We ran r2SCAN on Zr3MoCo2Cu2 in P4mm and found that its volume is 15.7 Å³ per atom. When WNiRu in Cmmm is calculated with RPA@r2SCAN, the energy of formation is 0.12 eV per atom. When SbAl3N4 in Cm is calculated with r2SCAN, the volume is 14.4 Å³ per atom. When Sr2Ca2Sb2Se in I4/mmm (on the lattice of Sr2Ca2Sb2S) is calculated with rSCAN, the mean electron mass is 0.27 electron masses. We ran HSE06 on w-aluminum nitride (+1.12% shear strain between [11-20] and [1-100]) and found that its mean electron mass is 0.30 electron masses. We ran r2SCAN+D3(BJ) on C12H6Se6 in C2/c (at 2 GPa) and found that its theoretical band gap is 0.85 eV. We ran rev-vdW-DF2 on intermetallic Pd6Au5Cd in P2/m and found that its theoretical band gap is 0.00 eV. We ran LDA on AgCrP2S6 in P2/c (+2.4% uniaxial strain along [001]) (remark: not the ground state) and found that its theoretical band gap is 0.66 eV. As measured, unstrained AgCrP2S6 (P2/c) has an optical gap of 1.32 eV (300 K, absorption onset from transmission and reflection).